Calculations on monoclinic Cs$_3$LaSc$_2$S$_6$ in Cm with DFT-HSE06 yield a calculated lowest direct band-gap energy E$_{dir}$ of 3.413 eV.
Calculations on spinel MgAl$_2$Se$_4$ with evGW0@r2SCAN yield a calculated lowest direct band-gap energy E$_{dir}$ of 3.045 eV.
With DFT-HSE06, we obtain for Li2InBiCl6 in R-3 a calculated lowest direct band-gap energy E$_{dir}$ of 3.642 eV.
Calculations on PbHfO3 in R3m with EV93 yield a calculated lowest direct band-gap energy E$_{dir}$ of 3.509 eV. As measured, PbHfO3 (perovskite, Pbam) has a band gap of 3.4 eV (optical measurement).
With optPBE-vdW, we obtain for monoclinic Na$_2$In$_2$SeTe$_3$ in C2 a calculated lowest direct band-gap energy E$_{dir}$ of 1.172 eV.
Calculations on Pb2In2O5 in P4/mmm (on the lattice of Ba2In2O5) with DFT-HSE06 yield a calculated lowest direct band-gap energy E$_{dir}$ of 1.964 eV.
Calculations on monoclinic SbN in C2/m with rev-vdW-DF2 yield a calculated lowest direct band-gap energy E$_{dir}$ of 1.566 eV.
With DFT-HSE06, we obtain for trigonal CsPbO$_6$I in P312 a calculated lowest direct band-gap energy E$_{dir}$ of 3.267 eV.